DFT results

Q: What does DFT (r2SCAN) give for GeO8SiSn2 (Pmmm) (uniaxial strain ε = +0.5% along [100])?
A: The volume is 10.5 Å³ per atom.

Task: estimate the DFT-PBE result for Ge3N8Si3 (R3) (+1.5% uniaxial deformation along [0001], cell otherwise fixed).
Answer: theoretical electronic band gap 2.64 eV

Q: What does LDA (VWN) give for an atomically thin sheet of Mo2SSe3 (isotropic in-plane strain of +1.6%)?
A: The harmonic average of the effective mass of holes over crystal directions is 2.926 mₑ.

Q: What does DFT-PBEsol give for Co2Ni3Si10 (R-3m)?
A: The density of states within about 0.4 eV of the Fermi energy is 0.218 states/eV per atom.

Q: What does DFT (LDA) give for CuAu-ordered GaInSb2?
A: The compression modulus is 52 GPa.

In experiments on Ga7Te10 (R32), the formation enthalpy is -958 kJ/mol (relying on a tabulated enthalpy of Ga₂Te₃, at 298 K, by the electromotive force method).
Task: estimate the PET-OMat-S (machine-learned potential) result for Ga7Te10 (R32).
Answer: ΔEf -0.34 eV/atom

Q: What does vdW-DF-C09 give for AlPtTa6 (P-4m2)?
A: The density of states within about 0.4 eV of the Fermi energy is 0.877 states/eV per atom.

In experiments on unstrained TiO2 (P42/mnm), the volume is 10.40 Å³/atom (diffraction).
Task: estimate the DFT (LDA) result for titanium dioxide-II (Pbcn) (uniaxial strain ε = -0.5% along [001]).
Answer: volume 9.9 Å³ per atom

Q: What does DFT (LDA) give for 2H-molybdenum ditelluride (+1.5% equibiaxial strain in (0001), other strain components zero)?
A: The harmonic average of the effective mass of holes over crystal directions is 1.350 mₑ.

Task: estimate the DFT (LDA) result for LiNa3O2 (R-3m).
Answer: stiffness matrix element C11 58.79 GPa, stiffness matrix element C12 29.08 GPa, stiffness matrix element C13 33.96 GPa, stiffness matrix element C33 62.51 GPa and stiffness matrix element C44 2.48 GPa

Task: estimate the hybrid DFT (HSE06) result for Ge4SSe2Te (Pm).
Answer: theoretical direct band gap 1.145 eV

Q: What does DFT-PBEsol give for InGaSbAs (R3m)?
A: The ρ_calc is 5.570 g cm⁻³, the mean nearest-neighbour (NN) spacing is 2.549 Å, the lattice parameter along the a axis is 4.316 Å, the unit cell dimension c is 21.13 Å and the mean distance d_avg of the 4 nearest atoms from the Sb site is 2.689 Å.

Task: estimate the RPBE result for cubic manganese hexafluorozirconate.
Answer: maximum spin magnetic moment on a single atom 4.675 μ_B

Task: estimate the DFT (LDA) result for HfO6PbSr2 (C2/m) (remark: without LO-TO splitting).
Answer: highest optical phonon frequency at Γ 751 cm^-1

Q: What does DFT-PBE give for NbP2Ta (Imm2) (uniaxial strain ε = -1% along [100]) (remark: doubtful: the k-mesh, or the interpolation on it, may be too coarse; without LO-TO splitting)?
A: The highest optical phonon frequency at Γ is 393 cm^-1.

Task: estimate the revPBE result for dhcp aluminum (P63/mmc).
Answer: density of states within about 0.2 eV of the Fermi energy 0.414 states/eV per atom and mean Fermi velocity ⟨vF⟩ 13.01 10⁵ m/s

Task: estimate the DFT-PBE result for Li3Ni4NbO8 (C2/m) (spins alternating (110) planes).
Answer: volume 9.3 Å³ per atom

Q: What does MS2 give for an atomically thin sheet of cobalt(II) bromide (isotropic in-plane strain of +3%)?
A: The maximum spin magnetic moment on a single atom is 2.518 μ_B, the strain energy per atom is 11.11 meV per atom and the mean normal membrane stress (tension positive) is 1.471 N/m.

Experiment gives CdSe (P63mc) a band gap of 1.74 eV (α, 298 K).
Task: estimate the HSE03 result for wurtzite cadmium selenide (P63mc).
Answer: theoretical electronic band gap 1.41 eV

Experimentally, Fe (Im-3m) has a saturation moment per atom of 2.2 μB (bcc).
Q: What does DFT (r2SCAN) give for ferrite (iron)?
A: The magnetic moment is 2.68 Bohr magnetons per atom.

Experimentally, HfO2 (P21/c) has a volume of 11.53 Å³/atom (diffraction).
Q: What does PBEsol+U give for t-hafnium oxide?
A: The volume is 10.8 Å³ per atom.

Q: What does DFT-PBEsol give for Si5Sn3 (P-43m)?
A: The volume is 25.0 Å³ per atom.

Task: estimate the DFT-PBEsol result for a sheet of VSnSe4 (+1% uniaxial strain along a shortest lattice vector).
Answer: lattice parameter along the a axis 3.499 Å, lattice parameter b 6.566 Å, mean nearest-neighbour (NN) spacing 2.524 Å, thickness t measured between outermost atomic centres 3.111 Å, shortest Se–neighbor distance in the first coordination shell 2.470 Å and longest Se bond length in the first coordination shell 2.718 Å

Task: estimate the PBE0@PBE result for HfO8PbSi2 (Pmmm).
Answer: theoretical electronic band gap 2.74 eV